First-principles data

crystal & symmetry & method & volume [Å³/atom] & experiment \\
\hline
Mg$_{3}$ScY$_{4}$ & #123 & r²SCAN & 28 & - \\
Bi$_{2}$InAu$_{3}$ & #63 & r2SCAN+rVV10 & 24 & - \\
Ca3ZnSi2 & Pnma & r²SCAN & 25 & - \\
Mg$_{6}$Li & #176 & r²SCAN & 22 & - \\
B19 RhMo & - & r²SCAN & 14 & - \\
Zn$_{2}$MgTe$_{3}$ & #44 & r2SCAN+rVV10 & 30 & - \\
InHf$_{3}$N & #221 & r²SCAN & 18 & - \\
Mn$_{2}$Ag$_{3}$Ba$_{4}$O$_{4}$Se$_{4}$ & #72 & r²SCAN & 21 & - \\
NiMgLa$_{2}$O$_{6}$ & #148 & r2SCAN+U+rVV10 & 11 & - \\
three-layer Aurivillius Ti$_{3}$Bi$_{2}$La$_{2}$O$_{12}$ & - & HSE & 13 & - \\
GaInZnCu$_{2}$Se$_{5}$ & #20 & HSE & 23 & - \\
Mo$_{2}$W$_{5}$V$_{4}$ & #12 & r²SCAN & 15 & - \\
Rb2AgRhCl6 & P-3m1 & r2SCAN+rVV10 & 27 & - \\
BiSrSe$_{2}$F & #31 & r2SCAN+rVV10 & 25 & - \\
ordered Mg$_{0.25}$Zn$_{0.75}$O & #8 & r2SCANh & 12 & - \\
chalcopyrite GaCuSe$_{2}$ & #122 & r2SCAN+rVV10 & 22 & volume 21.76 Å³/atom (293 K, diffraction) \\